Computed values

Formula & Symmetry & Case & Theory & Remark & Result & observed \\
\hline
ordered FeIn0.5Ga1.5Se4 & C2, #5 & without spin polarization & PBEsol & - & lattice parameter a 7.695 Å; b 11.18 Å; lattice parameter c 7.703 Å; density 5.348 g cm⁻³; ⟨d_NN⟩ 2.333 Å & - \\
Zr2GePTe2 & P-4m2, #115 & - & rev-vdW-DF2 & - & formation energy -0.91 eV atom⁻¹ & - \\
Pd3Au8 & C2/m, #12 & - & MS-PBEl & doubtful: it includes the strain energy of another functional's geometry & formation energy -0.09 eV atom⁻¹ & - \\
dry ice (CO2) & - & - & HSE06+D3 & - & mean atomic volume 15.3 Å3/atom & volume 14.82 Å³/atom (150 K, diffraction) \\
Pb2ErSbO6 & Fm-3m & - & mBEEF & - & mean atomic volume 14.4 Å3/atom & - \\
Ca3HfTiO7 & I4mm, #107 & at 4 GPa & r2SCAN & - & mean atomic volume 12.7 Å3/atom & - \\
TaFeGa5 & P4/mmm, #123 & (001) plane strained biaxially by -0.75% & r2SCAN & - & mean atomic volume 15.0 Å3/atom & - \\
Ta7Pd6 & R-3m, #166 & - & MACE-MPA-0 (machine-learned potential) & - & mean atomic volume 16.7 Å3/atom & - \\
RuRh2In3 & I4/mmm, #139 & (001) plane strained biaxially by +2.25% & r2SCAN & - & lattice parameter a 4.634 Å; lattice parameter c 18.84 Å; density 10.70 g cm⁻³; ⟨d_NN⟩ 2.792 Å; min. Rh–1NN distance 2.789 Å; longest Rh bond length in the first coordination shell 2.806 Å & - \\
ordered AlP0.2As0.6Sb0.2 & C2, #5 & ordered C2 structure with 50% unlike-atom pairs & MACE-MPA-0 (machine-learned potential) & - & mean atomic volume 23.8 Å3/atom & - \\
AgF2H & R-3m, #166 & (0001) plane strained biaxially by -1% & PET-OMat-S+D3(BJ) (machine-learned potential) & - & mean atomic volume 14.3 Å3/atom & - \\
ordered IrRh2Al1.5Ga1.5 & Pmmm, #47 & +0.8% [100] uniaxial strain & HSE06 & - & calculated band gap E_g 0.00 eV & - \\
Sb4Al3PAs6 & R3m, #160 & - & PBEsol & - & formation energy 0.02 eV atom⁻¹ & - \\
Ag3Pd5 & Cm, #8 & - & r2SCAN & - & mean atomic volume 15.7 Å3/atom & - \\
Ti2VMo2 & R-3m, #166 & - & WC & - & density of states N(E) averaged over approximately E_F ± 0.2 eV 1.295 states/eV per atom & - \\
PbSn2MgTe4 & Pmm2, #25 & - & PET-OMAD-S (machine-learned potential) & - & bulk modulus K 43 GPa & - \\